{"compound": "ScPb2NbO6 (scandium lead niobium oxide)", "space_group": "Amm2", "method": "DFT (PBEsol)", "V/N [A^3/atom]": 13.7}
{"compound": "GdC2", "space_group": "C2/m", "method": "HSE06 hybrid DFT", "V/N [A^3/atom]": 13.7}
{"compound": "C14H12Br4", "space_group": "P-1", "system": "at a pressure of 0.5 GPa", "method": "SevenNet-0+D3(BJ) (machine-learned potential)", "V/N [A^3/atom]": 11.6, "experiment": "C14H12Br4 (P-1) at ambient pressure: volume 12.28 Å³/atom (100 K, diffraction)"}
{"compound": "Mo10B4AsP", "space_group": "I422", "system": "-1% axial strain in the [100] direction", "method": "HSE06 hybrid DFT", "V/N [A^3/atom]": 12.4}